[WC] α-SnO (P4/nmm), +2.4% biaxial strain in the (001) plane, other dimensions held: calculated bandgap energy = 0.35 eV [lab value: unstrained SnO (P4/nmm): band gap 0.7 eV]
[revPBE] GeSb2SeTe3, two-dimensional (2D) nanosheet, both in-plane lattice constants changed by +1.5%: calculated bandgap energy = 0.16 eV
[HSE06@PBE] BiAlO3 (R-3): calculated bandgap energy = 4.10 eV
[GW (G0W0@PBE)] rhombohedral ZnSiN2 (R3m, no. 160), under biaxial strain of +1.5% in the (0001) plane, other dimensions fixed: calculated bandgap energy = 1.56 eV